First-principles data

r²SCAN+rVV10 predicts that B2 Co1 Ni1 in #38 (under 8 GPa pressure) has an atomic volume of 7.5 Å³ per atom.
In experiments on unstrained ZnS (15-layer polytype, R3m), the volume is 19.85 Å³/atom (diffraction). PET-OMAD-S (machine-learned potential) predicts that 15R-ZnS (+0.8% (0001) biaxial strain) has an atomic volume of 19.4 Å³ per atom.
r2SCAN gives Sc2RuCu2 in I4/mmm an atomic volume of 15.5 Å³ per atom.
In the lab, unstrained N1 O1 Ta1 (C2/m) shows a volume of 13.51 Å³/atom (diffraction). PET-OMAD-S (machine-learned potential) predicts that N1 O1 Ta1 in #12 (-1.2% (100) biaxial strain) has an atomic volume of 13.2 Å³ per atom.
r2SCAN gives B1 Cd2 Cl2 O3 Rb1 in #155 an atomic volume of 25.5 Å³ per atom.
HSE06 gives Al2Ga2P2AsSb in Pmm2 an atomic volume of 23.0 Å³ per atom.
Experimentally, unstrained Sc2Si2O7 (C2/m) has a volume of 11.47 Å³/atom (diffraction). r2SCAN predicts that thortveitite (Sc2Si2O7) in #12 (+1.5% (100) biaxial strain) has an atomic volume of 11.7 Å³ per atom.
In the lab, Zr (P63/mmc) shows a volume of 23.28 Å³/atom (diffraction). HISS gives hcp Zr an atomic volume of 23.7 Å³ per atom.
PET-OMAD-S (machine-learned potential) gives F6 Li1 V1 in #12 an atomic volume of 13.3 Å³ per atom.
PBEsol predicts that AuPd2Sn in I-4m2 has an atomic volume of 16.5 Å³ per atom.
r2SCAN predicts that CsCu2BiCl6 in R-3 (-3% uniaxial strain along [0001]) has an atomic volume of 33.1 Å³ per atom.
r2SCAN predicts that B2 N1 P1 in #115 (under 2 GPa pressure) has an atomic volume of 8.6 Å³ per atom.
r²SCAN+SOC gives Ca2InGaAs2 in P4mm (at 3 GPa) an atomic volume of 24.4 Å³ per atom.
r2SCAN predicts that C2 Hf1 Si1 in #156 (-0.5% [0001] uniaxial strain) has an atomic volume of 13.1 Å³ per atom.
r²SCANh gives Ag2 Ge1 Mg1 S4 in #121 an atomic volume of 22.4 Å³ per atom.
PBEsol predicts that S4 Sn3 Sr1 in #166 has an atomic volume of 24.7 Å³ per atom.